compound; symmetry; expt.; method; V/N [Å³ per atom]
Sr₂MnSnCl₈; P2/m; -; r²SCAN+U+rVV10; 28.8
NiCo₂Se₄; Fd3̄m; -; r²SCAN; 16.9
RbK₂Tb(PO₄)₂; P3̄m1; -; r²SCAN; 15.4
C₆H₄ClOTl; I4̄; -; r²SCAN+rVV10; 13.2
Co₅Ir; P6̄2m; -; r²SCAN; 11.4
CaVF₇; P2₁/m; -; r²SCAN; 12.0
KNpSnCl₆; P3̄1c; -; r²SCAN+rVV10; 32.3
RbK₅As₂; P3m1; -; r²SCAN+rVV10; 37.2
Ca2Ni3Sn2; Pmma; -; r²SCAN; 20.5
Cs₅KBi₂; P6̄m2; -; r²SCAN+rVV10; 54.2
La3Pt3Al8; C2/m; -; r²SCAN; 19.8
SrPdAuGa₂; P4/nmm; -; r²SCAN; 20.7
C₁₇H₁₉ClN₂Ti; P1̄; -; r²SCAN+rVV10; 9.5
NbPtSi; P6̄2m; NbPtSi (Pnma): volume = 15.00 Å³/atom (diffraction); r²SCAN; 15.2
Zr2Ir2Ga; C2/c; -; r²SCAN; 17.7
Cd(IO₃)F; P2₁2₁2₁; -; r²SCAN; 14.7
La₂ZrRh₄As₃; P4̄m2; -; r²SCAN; 19.2
CaTeF₆; Fm3̄m; -; r²SCAN; 20.3
RbLiFe2I8; P-3; -; r²SCAN+U+rVV10; 38.3
Cs₂RbInSb₂; Ibam; -; r²SCAN+rVV10; 43.9
NpOCl2; Immm; -; r²SCAN+rVV10; 23.8
MnIrPd₆; Fm3̄m; -; r²SCAN; 14.8
Ba2GaAl2; C2/m; -; r²SCAN; 32.7
CrCmOS2; C2/m; -; r²SCAN; 16.5
Co₃Mn₃Nb₂O₁₆; P1; -; r²SCAN+U; 10.6
YSc2AuN; P4/mmm; -; r²SCAN; 18.4
BaIr₂Si₂; I4/mmm; -; r²SCAN; 20.5
MgZn₆Ga₆; P6/mmm; -; r²SCAN; 16.6
CoSi (cobalt monosilicide); P2₁/c; -; r²SCAN; 10.6
ZnMnO₂; Pna2₁; -; r²SCAN+U; 12.6
CsPuSnCl₆; C2; -; r²SCAN+rVV10; 36.5
Na3Li3CoCl8; R-3m; -; r²SCAN+U; 20.3